When double perovskite strontium aluminum niobate is calculated with hybrid DFT (HSE06), the lattice parameter a is 7.772 Å, the mass per unit volume is 5.533 g/cc, the average nearest-neighbor distance ⟨dNN⟩ is 2.087 Å, the minimum first-shell distance around Nb is 1.971 Å and the distance from Nb to its farthest first-shell neighbor is 1.971 Å. In the lab, it shows a = 7.779 Å (295 K, X-ray powder diffraction). We ran DFT (r2SCAN) on cubic boron arsenide and found that its lattice parameter a is 4.787 Å, its mass per unit volume is 5.192 g/cc, its average nearest-neighbor distance ⟨dNN⟩ is 2.073 Å and its mean nearest-neighbour (NN) distance of arsenic for a coordination number of 4 is 2.073 Å. Experimentally, BAs (F-43m) has a = 4.777 Å (cubic, 298 K) and a density of 5.22 g/cm³ (zincblende, 300 K). We ran DFT (PBEsol) on B2 cobalt aluminide and found that its lattice parameter a is 2.823 Å, its mass per unit volume is 6.344 g/cc, its average nearest-neighbor distance ⟨dNN⟩ is 2.444 Å and its mean nearest-neighbour (NN) distance of cobalt for a coordination number of 8 is 2.444 Å. In the lab, it shows a = 2.854 Å (β) and a density of 6.04 g/cm³ (given as specific gravity). When Ta3Mn3Ir3Al2Tl (space group Imm2) (-1.5% (001) biaxial strain) is calculated with DFT (r2SCAN), the lattice parameter a is 4.286 Å, the cell length b is 12.86 Å, the lattice parameter c is 6.277 Å, the mass per unit volume is 14.81 g/cc, the average nearest-neighbor distance ⟨dNN⟩ is 2.596 Å and the minimum first-shell distance around Al is 2.598 Å. We ran DFT (r2SCAN) on LiCa2PSe (space group P4/mmm) (-3% biaxial strain in the (001) plane) and found that its lattice parameter a is 5.251 Å, its lattice parameter c is 4.480 Å, its mass per unit volume is 2.648 g/cc, its average nearest-neighbor distance ⟨dNN⟩ is 2.637 Å, its minimum first-shell distance around Ca is 2.626 Å and its distance from Ca to its farthest first-shell neighbor is 2.626 Å. When Al5N2PAs2 (space group R3m) is calculated with DFT (r2SCAN), the lattice parameter a is 3.615 Å, the lattice parameter c is 44.95 Å, the mass per unit volume is 3.365 g/cc, the average nearest-neighbor distance ⟨dNN⟩ is 2.123 Å, the minimum first-shell distance around Al is 1.872 Å and the distance from Al to its farthest first-shell neighbor is 2.420 Å. When Ba2OS (space group R-3m) is calculated with DFT (r2SCAN), the lattice parameter a is 4.204 Å, the lattice parameter c is 20.84 Å, the mass per unit volume is 5.040 g/cc and the average nearest-neighbor distance ⟨dNN⟩ is 2.923 Å. We ran DFT (r2SCAN) on silicon dioxide (space group P21/c) (-0.75% (100) biaxial strain) and found that its lattice parameter a is 8.479 Å, its cell length b is 4.962 Å, its lattice parameter c is 9.953 Å, its mass per unit volume is 2.330 g/cc, its average nearest-neighbor distance ⟨dNN⟩ is 1.612 Å and its minimum first-shell distance around O is 1.611 Å. Measurements on unstrained SiO2 (amorphous, fused quartz) find a density of 2200 kg/m³, or 2.2 g/cm³ (298 K). When m-zirconium dioxide is calculated with DFT (r2SCAN), the lattice parameter a is 5.154 Å, the cell length b is 5.226 Å, the lattice parameter c is 5.331 Å, the mass per unit volume is 5.778 g/cc, the average nearest-neighbor distance ⟨dNN⟩ is 2.087 Å and the β (conventional cell) is 99.41 °. In experiments on it, a = 5.145, b = 5.208 Å (monoclinic (baddeleyite), on the paper's own axes) and the density is 5.68 g/cm³ (α, monoclinic, 293 K). We ran DFT (r2SCAN) on SrPbTeO6 (space group P312) and found that its lattice parameter a is 5.460 Å, its lattice parameter c is 5.318 Å, its mass per unit volume is 6.269 g/cc, its average nearest-neighbor distance ⟨dNN⟩ is 2.034 Å, its minimum first-shell distance around Sr is 2.554 Å and its distance from Sr to its farthest first-shell neighbor is 2.554 Å. We ran DFT (r2SCAN) on PdPtAgGa (space group I4/mmm) and found that its lattice parameter a is 4.125 Å, its lattice parameter c is 14.38 Å, its mass per unit volume is 13.00 g/cc, its average nearest-neighbor distance ⟨dNN⟩ is 2.656 Å, its minimum first-shell distance around Pd is 2.617 Å and its distance from Pd to its farthest first-shell neighbor is 3.148 Å. We ran DFT (r2SCAN) on Ga2Al3As3Sb2 (space group Imm2) and found that its lattice parameter a is 4.152 Å, its cell length b is 4.156 Å, its lattice parameter c is 29.33 Å, its mass per unit volume is 4.519 g/cc and its average nearest-neighbor distance ⟨dNN⟩ is 2.529 Å. When rhombohedral double perovskite La2MnNiO6 is calculated with DFT (PBEsol), the lattice parameter a is 5.466 Å, the lattice parameter c is 13.05 Å, the mass per unit volume is 7.192 g/cc and the average nearest-neighbor distance ⟨dNN⟩ is 2.010 Å. When Ca3SnF2 (space group Cmcm) (-0.8% (001) biaxial strain) is calculated with DFT (r2SCAN), the lattice parameter a is 8.904 Å, the cell length b is 11.52 Å, the lattice parameter c is 5.289 Å, the mass per unit volume is 3.391 g/cc, the average nearest-neighbor distance ⟨dNN⟩ is 2.449 Å and the minimum first-shell distance around F is 2.268 Å. We ran DFT (r2SCAN) on RbLi2BiBr3Cl3 (space group P1) (+1% (100) biaxial strain) and found that its lattice parameter a is 6.792 Å, its cell length b is 6.877 Å, its lattice parameter c is 9.022 Å, its mass per unit volume is 3.319 g/cc, its average nearest-neighbor distance ⟨dNN⟩ is 2.693 Å and its minimum first-shell distance around Rb is 3.279 Å. We ran r²SCAN+rVV10 on manganese disulfide (space group R-3m) and found that its lattice parameter a is 3.353 Å, its lattice parameter c is 17.25 Å, its mass per unit volume is 3.531 g/cc, its average nearest-neighbor distance ⟨dNN⟩ is 2.337 Å and its mean nearest-neighbour (NN) distance of manganese for a coordination number of 6 is 2.337 Å. Experimentally, MnS2 (hauerite, Pa-3) has a density of 3.46 g/cm³ (from specific gravity). We ran DFT (r2SCAN) on Mg2Cd4TeSSe4 (space group C2/m) (-2.25% (001) biaxial strain) and found that its lattice parameter a is 6.786 Å, its cell length b is 11.75 Å, its lattice parameter c is 7.009 Å, its mass per unit volume is 6.113 g/cc, its average nearest-neighbor distance ⟨dNN⟩ is 2.730 Å and its minimum first-shell distance around Se is 2.729 Å. We ran DFT (r2SCAN) on LaCuO3 (space group R-3c) and found that its lattice parameter a is 5.487 Å, its lattice parameter c is 13.18 Å, its mass per unit volume is 7.263 g/cc, its average nearest-neighbor distance ⟨dNN⟩ is 2.052 Å, its minimum first-shell distance around Cu is 1.945 Å and its distance from Cu to its farthest first-shell neighbor is 1.945 Å. Experimentally, it has a = 5.499, c = 13.217 Å (trigonal). We ran DFT (r2SCAN) on Si2CGe (space group Pmn21) and found that its lattice parameter a is 3.363 Å, its cell length b is 6.284 Å, its lattice parameter c is 5.621 Å, its mass per unit volume is 3.937 g/cc, its average nearest-neighbor distance ⟨dNN⟩ is 2.028 Å and its minimum first-shell distance around Si is 1.915 Å. When La2PtCu (space group Amm2) (-1.2% (100) biaxial strain) is calculated with DFT (r2SCAN), the lattice parameter a is 4.628 Å, the cell length b is 3.970 Å, the lattice parameter c is 10.91 Å, the mass per unit volume is 8.884 g/cc, the average nearest-neighbor distance ⟨dNN⟩ is 2.953 Å and the minimum first-shell distance around Cu is 2.854 Å. When hcp hafnium (space group P63/mmc) is calculated with DFT (r2SCAN), the lattice parameter a is 3.199 Å, the lattice parameter c is 5.040 Å, the mass per unit volume is 13.27 g/cc, the average nearest-neighbor distance ⟨dNN⟩ is 3.124 Å, the minimum first-shell distance around Hf is 3.124 Å and the distance from Hf to its farthest first-shell neighbor is 3.199 Å. When Hf (P63/mmc) is measured, a = 3.195, c = 5.051 Å and the density is 13.31 g/cm³ (hexagonal, 298 K). We ran DFT (r2SCAN) on Ta2V3Ni (space group R-3m) and found that its lattice parameter a is 4.903 Å, its lattice parameter c is 12.41 Å, its mass per unit volume is 11.06 g/cc and its average nearest-neighbor distance ⟨dNN⟩ is 2.600 Å. We ran DFT (r2SCAN) on lanthanum lutetium oxide (space group Pnma) (under uniaxial strain of +2% in the [100] direction) and found that its lattice parameter a is 6.129 Å, its cell length b is 8.322 Å, its lattice parameter c is 5.781 Å, its mass per unit volume is 8.152 g/cc, its average nearest-neighbor distance ⟨dNN⟩ is 2.241 Å and its minimum first-shell distance around O is 2.208 Å. We ran hybrid DFT (HSE06) on MgBi4O8 (space group P-1) (-2% (001) biaxial strain) and found that its lattice parameter a is 6.147 Å, its cell length b is 6.122 Å, its lattice parameter c is 6.529 Å, its mass per unit volume is 8.498 g/cc, its average nearest-neighbor distance ⟨dNN⟩ is 2.121 Å and its minimum first-shell distance around O is 2.061 Å. We ran DFT (r2SCAN) on Ba2Ga2TaNbO10 (space group P-1) (-1.2% (001) biaxial strain) and found that its lattice parameter a is 5.762 Å, its cell length b is 5.865 Å, its lattice parameter c is 7.544 Å, its mass per unit volume is 6.276 g/cc, its average nearest-neighbor distance ⟨dNN⟩ is 1.975 Å and its minimum first-shell distance around Nb is 1.960 Å. We ran DFT (r2SCAN) on SiSn (space group Pmma) (+3.6% (001) biaxial strain) and found that its lattice parameter a is 4.335 Å, its cell length b is 4.412 Å, its lattice parameter c is 5.869 Å, its mass per unit volume is 4.343 g/cc, its average nearest-neighbor distance ⟨dNN⟩ is 2.563 Å and its minimum first-shell distance around Si is 2.490 Å. We ran DFT (r2SCAN) on SnSi3 (space group Cmcm) (-1% (001) biaxial strain) and found that its lattice parameter a is 8.071 Å, its cell length b is 11.41 Å, its lattice parameter c is 4.017 Å, its mass per unit volume is 3.645 g/cc, its average nearest-neighbor distance ⟨dNN⟩ is 2.431 Å and its minimum first-shell distance around Sn is 2.505 Å. We ran DFT (r2SCAN) on Sc2ZnSnO6 (space group R3) (under uniaxial strain of -1% in the [0001] direction) and found that its lattice parameter a is 5.318 Å, its lattice parameter c is 14.13 Å, its mass per unit volume is 5.328 g/cc, its average nearest-neighbor distance ⟨dNN⟩ is 2.034 Å, its minimum first-shell distance around Sn is 2.027 Å and its distance from Sn to its farthest first-shell neighbor is 2.132 Å. When Sc3InN4 (space group I4/mmm) (at 3 GPa) is calculated with DFT (r2SCAN), the lattice parameter a is 4.526 Å, the lattice parameter c is 9.080 Å, the mass per unit volume is 5.459 g/cc, the average nearest-neighbor distance ⟨dNN⟩ is 2.237 Å, the minimum first-shell distance around N is 2.193 Å and the distance from N to its farthest first-shell neighbor is 2.347 Å. We ran DFT (PBEsol) on MoSi2-type Au2Al (space group I4/mmm) and found that its lattice parameter a is 3.323 Å, its lattice parameter c is 8.757 Å, its mass per unit volume is 14.46 g/cc and its average nearest-neighbor distance ⟨dNN⟩ is 2.721 Å. We ran DFT (r2SCAN) on zinc-blende magnesium telluride and found that its lattice parameter a is 6.460 Å, its mass per unit volume is 3.742 g/cc, its average nearest-neighbor distance ⟨dNN⟩ is 2.797 Å and its mean nearest-neighbour (NN) distance of magnesium for a coordination number of 4 is 2.797 Å. Measurements on it find a = 6.42 Å (zincblende). Measurements on MgTe (phase not stated) find a density of 3.86 g/cm³. When CaIn2B2O7 (space group R32) (P = 2 GPa) is calculated with DFT (r2SCAN), the lattice parameter a is 4.986 Å, the lattice parameter c is 25.95 Å, the mass per unit volume is 3.595 g/cc, the average nearest-neighbor distance ⟨dNN⟩ is 1.592 Å and the average nearest-neighbor distance at the 4-coordinate In site is 2.037 Å.